Simulation summary

TaScPb2O6 in #123 | GGA-PBE | ΔE_f: -2.3 eV per atom
Ga4TaHf in #47 | PET-OMat-S (machine-learned potential) | ΔE_f: -0.1 eV per atom
AlScLa2O6 in #148 | MACE-MPA-0 (machine-learned potential) | ΔE_f: -3.6 eV per atom
ordered Sc0.8Al0.2N in #166 | r²SCAN (remark: doubtful: it includes the strain energy of another functional's geometry) | ΔE_f: -2.0 eV per atom
PbZrSr2O6 in #87 | SCAN (remark: doubtful: it includes the strain energy of another functional's geometry) | ΔE_f: -2.8 eV per atom
Ni2SrAs2 in #129 | GGA-PBEsol (remark: doubtful: it includes the strain energy of another functional's geometry) | ΔE_f: -0.7 eV per atom
SrSi in Cmcm | LAK (remark: doubtful: it includes the strain energy of another functional's geometry) | ΔE_f: -0.5 eV per atom; vs expt.: formation enthalpy = -103.4 kJ/mol (powder, 298 K, Knudsen effusion mass spectrometry and weight loss)
CuPbO2 in #129 | MACE-MPA-0 (machine-learned potential) (remark: doubtful: it includes the strain energy of another functional's geometry) | ΔE_f: -0.8 eV per atom
Al4TaTi in #38 | GGA-PBE | ΔE_f: -0.3 eV per atom
Sn2Ag2Ni3Pd in #6 | LDA (remark: doubtful: it includes the strain energy of another functional's geometry) | ΔE_f: -0.1 eV per atom
SnPb4Te5 in #139 | LAK (remark: doubtful: it includes the strain energy of another functional's geometry) | ΔE_f: -0.3 eV per atom
AlGaS3 in #148 | GGA-PBE | ΔE_f: -0.8 eV per atom
NiMo12Si3 in #47 | GGA-PBE | ΔE_f: -0.2 eV per atom
RuMo in #164 | vdW-DF-cx | ΔE_f: 0.1 eV per atom
ZrHfCa2O6 in #123 | r²SCAN | ΔE_f: -3.4 eV per atom
ordered AlP0.5As0.5 in #160 | PBE+D3(BJ) (remark: doubtful: it includes the strain energy of another functional's geometry) | ΔE_f: -0.5 eV per atom
Li2TaAsO6 in R-3 | GGA-PBE (remark: doubtful: it includes the strain energy of another functional's geometry) | ΔE_f: -2.0 eV per atom
InGa5N6 in #156 | PET-OMAD-S+D3(BJ) (machine-learned potential) | ΔE_f: -0.5 eV per atom
HAlSe2 in #62 | GGA-PBE | ΔE_f: -0.6 eV per atom
Ti2Zr3Hf3O16 in #5 | GGA-PBE | ΔE_f: -3.3 eV per atom
SnGe4C in #5 | SevenNet-l3i5 (machine-learned potential) | ΔE_f: 0.4 eV per atom
MgCu2-type Pt2Sr | GGA-PBEsol | ΔE_f: -0.8 eV per atom
ordered W0.5Mo0.5N in #194 | r²SCAN (remark: doubtful: it includes the strain energy of another functional's geometry) | ΔE_f: -0.4 eV per atom
ScYN2 in P3m1 | GGA-PBEsol | ΔE_f: -1.8 eV per atom